Calculated properties

| formula | symmetry | system | theory | result | expt. |
|---|---|---|---|---|---|
| Mn3C | Pnma | - | DFT (r2SCAN) | calculated density 6.84 g/cm³; signed distance to the hull of all other phases (positive above) 98 meV per atom; cohesive energy (E_coh) 4.30 eV per atom; D(EF) 0.54 per eV per atom | density 7.53 g/cm³ (X-ray) |
| BaLa2H7 | I4/mmm | - | DFT (r2SCAN) | shear modulus of elasticity 33 GPa; modulus of elasticity in tension 82 GPa | - |
| Fe6CoAl | P4/mmm | - | r2SCAN with spin-orbit coupling in second variation | r2SCAN m_orb at the site with the largest local moment 0.052 Bohr magnetons | - |
| Be2GeSiP4 | I-4 | (121) surface plane | DFT (r2SCAN) | surface energy per unit area 1.2 J/m^2 | - |
| benitoite-type BaSi4O9 | - | - | hybrid DFT (HSE06) | computed minimum direct energy gap 6.45 eV | - |
| Ca3Y4O9 | R32 | - | hybrid DFT (HSE06) | computed energy gap 5.4 eV | - |
| ZrCuAl | Imma | - | DFT (r2SCAN) | total magnetic moment per atom 0.4 Bohr magnetons per atom | - |
| ordered Zr0.75Ti0.25Fe2 | R3m | (10-14) surface plane | DFT (r2SCAN) | surface energy per unit area 2.5 J/m^2 | - |
| α-S | - | no spin | r2SCAN+rVV10 | mean atomic volume 25 Å^3/atom | S (Fddd): volume 25.52 Å³/atom (diffraction) |
| YTi2N | Cmmm | - | DFT (r2SCAN) | formation energy per atom -0.9 eV per atom | - |
| MgO | Fm-3m | - | r2SCAN+rVV10 | calculated density 3.62 g/cm³; signed distance to the hull of all other phases (positive above) -1578 meV per atom; cohesive energy (E_coh) 5.36 eV per atom | density 3.56 g/cm³ (periclase), cohesive energy 1000 kJ/mol (not a direct heat of vaporisation) |
| ZnTe | F-43m | - | hybrid DFT (HSE06) | computed energy gap 2.3 eV | band gap 2.26 eV (bulk) |
| Tl2Fe(SO4)2·6H2O | P21/c | - | PBEsol+DMFT at 600 K, paramagnetic | largest DMFT instantaneous local moment m_inst along the spin quantisation axis 3.89 Bohr magnetons; largest PM-state long-lived site magnetic moment along one axis calculated with DMFT 3.87 Bohr magnetons; computed energy gap of the paramagnetic state from dynamical mean-field theory 3.24 eV | - |
| ordered ZnTe0.5Se0.5 | R3m | - | r2SCAN+rVV10 | bulk elastic modulus 59 GPa | - |
| 6H-Ba3GdRu2O9 | - | - | DFT (r2SCAN) | shear modulus of elasticity 50 GPa; modulus of elasticity in tension 133 GPa | - |
| Mg3Al2Se6 | R3 | - | the RPA on formation and cohesion (on r2SCAN's orbitals) | cohesive energy in the random-phase approximation 3.55 eV per atom; formation energy from exact exchange plus RPA correlation (EXX+RPA) -1.30 eV per atom | - |
| Fe2TcGa | I4/mmm | (111) surface | DFT (r2SCAN) | E_vac − EF 4.4 eV | - |
| KNa2Mg2H7 | I4/mmm | - | r2SCAN+rVV10 | total magnetic moment per atom 0.0 Bohr magnetons per atom | - |
| Ag3BiTe4 | C2/m | - | hybrid DFT (HSE06) | computed energy gap 0.0 eV | - |
| eta2-CuAl | - | - | DFT (r2SCAN) | total magnetic moment per atom 0.0 Bohr magnetons per atom | - |
| Ti2BC | Cmcm | - | DFT (r2SCAN) | shear modulus of elasticity 175 GPa; modulus of elasticity in tension 416 GPa | - |
| Ag2MgGeS4 | P-42m | - | DFT (r2SCAN) | total magnetic moment per atom 0.0 Bohr magnetons per atom | - |
| BaSi2O2N2 | Pbcn | - | hybrid DFT (HSE06) | computed energy gap 4.4 eV | BaSi2O2N2 (phase not stated): band gap 6.6 eV |
| SrO2 | Immm | - | r2SCANh | computed energy gap 3.8 eV | - |